DFT results

compound  space group  case  method  remark  result  experiment
pyrophyllite dehydroxylate (Al2Si4O11)  -  -  r²SCAN+rVV10  -  mean Bader basin volume (Al) 3.3 Å³; mean Bader basin volume (Si) 2.7 Å³; mean Bader basin volume (O) 17.4 Å³  -
KRu2P2  I4/mmm  -  DFT-r2SCAN  -  nearest neighbours (Ru–P) 2.30 Å; nearest neighbours (K–P) 3.49 Å  -
Zn2GaAl2  C2/m  -  DFT-r2SCAN  -  resistivity times mean free path along worst axis 8.47 ×10⁻¹⁶ Ω m²  -
Ag6ReF12  R-3  -  DFT-r2SCAN  -  mean Bader basin volume (Ag) 19.2 Å³; mean Bader basin volume (Re) 10.8 Å³; mean Bader basin volume (F) 13.9 Å³  -
Ba3Pd7Ga2  R-3m  -  DFT-r2SCAN  -  colour CIELAB (L*) 76; colour CIELAB (a*) 0.00; colour CIELAB (b*) -1; colour CIELAB (C*) 1  -
RbInI3  P-1  -  r²SCAN+rVV10  -  formation energy -1.06 eV/atom  -
AgGaSn  P4/nmm  -  DFT-r2SCAN  -  unscreened plasma energy of free electrons 7.97 eV; least unscreened plasma energy over polarisations 5.88 eV; lowest plasmon 12.61 eV; plasmonic quality −ε1/ε2 at 633 nm 1.2; sunlight absorbed by an opaque piece 18 %; daylight through a 10 nm film 15 %  -
Ba2Ti13O22  P2_1  -  r²SCAN+U  -  shear modulus 81.4 GPa; Young's modulus 208 GPa; Poisson ratio 0.28; density 4.85 g/cm³; hydrostatic bulk modulus 154 GPa; universal anisotropy index 0.06  -
C10H10F2S2  P-1  -  r²SCAN+rVV10 shifted to the HSE06 gap  -  onset of direct absorption at 1 per μm 4.42 eV; computed onset above band gap 0.22 eV; onset of direct absorption at 10 per μm 5.13 eV; direct absorption at 589 nm 0.00 per μm; efficiency of an ideal solar cell 0.5 μm thick by direct absorption 0.0 %  -
Ir5Ga6  Immm  -  DFT-r2SCAN  -  states at the Fermi level 0.30 per eV per atom  -
MgGa  C2/m  -  DFT-r2SCAN  -  unscreened plasma energy of free electrons 7.69 eV; least unscreened plasma energy over polarisations 6.89 eV; lowest plasmon 13.07 eV; plasmonic quality −ε1/ε2 at 633 nm 1.3; sunlight absorbed by an opaque piece 17 %; daylight through a 10 nm film 15 %  -
Y2AgGa2  P4/mbm  -  DFT-r2SCAN  -  volume 22.0 Å³/atom  -
LiPr4CuO8  Cmmm  -  DFT-HSE06  4f levels left out  computed least direct gap 2.89 eV  -
Sc3Se2S2  C2/m  -  DFT-r2SCAN  -  elastic constant (C46) -2.9 GPa  -
PbSn2Po3  Immm  -  r²SCAN+rVV10  -  permittivity at 633 nm (ε1) -34; permittivity at 633 nm (ε2) 41  -
NaAu3Ge  Pa-3  -  DFT-r2SCAN  -  volume 18.8 Å³/atom  volume 18.35 Å³/atom (diffraction)
CuPdRh2O6  Cmmm  -  r²SCAN+U  -  formation energy -0.86 eV/atom  -
Y3MgRhIr2Sn2  Amm2  -  DFT-r2SCAN  -  shear modulus 34.0 GPa; Young's modulus 92.7 GPa; Poisson ratio 0.36; density 8.94 g/cm³; hydrostatic bulk modulus 112 GPa; universal anisotropy index 1.5  -
Pt2Au3Zn4  C2/m  -  DFT-r2SCAN  -  mean interband ε2 from 800 to 2500 nm 29  -
Y2ZnGa  P4/mmm  -  DFT-r2SCAN  -  interband ε2 (3 eV) 15; interband ε2 (5 eV) 5.9  -
SrGeTeO6  P-31c  -  DFT-r2SCAN  -  mean Bader charge (Sr) 1.72 e; mean Bader charge (Ge) 2.53 e; mean Bader charge (Te) 3.42 e; mean Bader charge (O) -1.28 e  -
Mg6FeVO8  Cmmm  -  r²SCAN+U shifted to the HSE06 gap  -  computed onset above band gap 0.36 eV; onset of direct absorption at 10 per μm 5.12 eV; direct absorption at 589 nm 0.00 per μm; efficiency of an ideal solar cell 0.5 μm thick by direct absorption 2.5 %  -
HfRh6Al5  Cmmm  -  DFT-r2SCAN  -  unscreened plasma energy of free electrons 3.83 eV; least unscreened plasma energy over polarisations 3.05 eV; lowest plasmon 19.72 eV; sunlight absorbed by an opaque piece 49 %; daylight through a 10 nm film 31 %; width of hyperbolic range 0.00 eV  -
CaPd9Sn2  P4/mmm  119Sn Mössbauer effect  DFT-r2SCAN  -  isomer shift against CaSnO3 or SnO2 (Sn) 1.72 mm/s; quadrupole splitting (Sn) 0.16 mm/s; field gradient Vzz (Sn) -1.91 ×10²¹ V/m²; field gradient's asymmetry (Sn) 0.00  -